Na3NbO4 (Fmm2, #42) by DFT (r2SCAN) => mean atomic volume 13.0 Å^3/atom; vs observed: Na3NbO4 (C2/m): volume = 12.25 Å³/atom (300 K, diffraction)
Rb3Na2Lu5O10 (P-1, #2), element: Na by a learned potential, harmonic, on a structure that the potential relaxed and DFT didn't => lowest Γ-point optical phonon frequency from a machine-learned potential (negative if imaginary) 45 1/cm, maximum phonon frequency at Γ from a machine-learned interatomic potential (no NAC) 523 1/cm, phonon ω_min over cell-doubling q (ML potential, < 0 if imaginary) -19 1/cm, frequency of the most unstable phonon mode with a machine-learned interatomic potential (negative, or 0 if all modes are stable) -19 1/cm, MLIP maximum phonon frequency 548 1/cm
Cs2HfF6 (P-3m1) by r²SCAN0 => E_form -3.80 eV atom⁻¹
CsFeF3 (P6_3/mmc, #194) by DFT (PBE) => net magnetic moment μ 0.80 μB/atom; vs observed: CsFeF3 (6H, P63/mmc): saturation moment per atom = 0.28 μB
NaCoMn2O6 (P1, #1) by r²SCAN+U => net magnetic moment μ 0.60 μB/atom
MnCrO3(OH) (P2_1, #4) by r²SCAN+rVV10 => mean atomic volume 8.3 Å^3/atom
NaMg2MnO4 (P4/mbm) by DFT (PBE) => mean atomic volume 10.2 Å^3/atom
FeThI5Cl (P1, #1) by r²SCAN+U => mean atomic volume 43.6 Å^3/atom
Li3MgNi4O8 (C2/m, #12) by DFT (r2SCAN) => mean atomic volume 8.6 Å^3/atom
Sc2Ni3GaSi4 (Ibam, #72) by DFT (r2SCAN) => crystallographic density Dx 5.26 g/cc, cohesive energy 5.06 eV atom⁻¹, total DOS at the Fermi energy 0.213 per eV per atom
NaYF4 (I4_1/amd, #141) by DFT (PBE) => crystallographic density Dx 3.82 g/cc, energy relative to competing phases -37 meV atom⁻¹, cohesive energy 5.33 eV atom⁻¹; vs observed: NaYF4 (β, fluorite structure, Fm-3m): density = 3.87 g/cm³ (298 K)
Ba2RuH6 (Fm-3m) by hybrid DFT (HSE06) => E_form -0.69 eV atom⁻¹
KSrI3 (Cmcm, #63) by r²SCAN+rVV10 => net magnetic moment μ 0.00 μB/atom
L21 Au2MnAl by DFT (r2SCAN) => mean atomic volume 16.1 Å^3/atom
Li2SiF6 (P4_2/m, #84) by hybrid DFT (HSE06) => E_form -3.24 eV atom⁻¹; vs observed: Li2SiF6 (P321): formation enthalpy = -2880 kJ/mol (298.15 K)
KYTe2 (R-3m, #166) by hybrid DFT (HSE06) => computed energy band gap 1.97 eV
4H-CdI2 (P6_3mc, #186) by optB86b-vdW => net magnetic moment μ 0.00 μB/atom
Sr2La2Lu4O11 (P1, #1) by r²SCAN+rVV10 => computed energy band gap 2.31 eV
V4TeS8Br4 (Pmmn, #59) by r²SCAN+rVV10 => largest atom-resolved magnetic moment 1.36 μB, saturation magnetization 0.00 T, energy gain of the FM state over the most stable alternative spin configuration -93 meV per magnetic atom
Li5La2Ni2N4 (I4/mmm, #139) by DFT (r2SCAN) => crystallographic density Dx 4.14 g/cc, cohesive energy 4.15 eV atom⁻¹, total DOS at the Fermi energy 0.43 per eV per atom
NaTiSi2O6 pyroxene (C2/c, #15) by DFT (PBE) => E_form -2.67 eV atom⁻¹
Cs2Sc2Sn3O10 (C2/m, #12) by DFT (r2SCAN) => mean atomic volume 14.8 Å^3/atom
CmBr3 (Cmcm, #63) by r²SCAN+rVV10 => mean atomic volume 29.2 Å^3/atom
NaSr2Cu3As3 (P-62m) by r²SCAN+rVV10 => compression modulus 62 GPa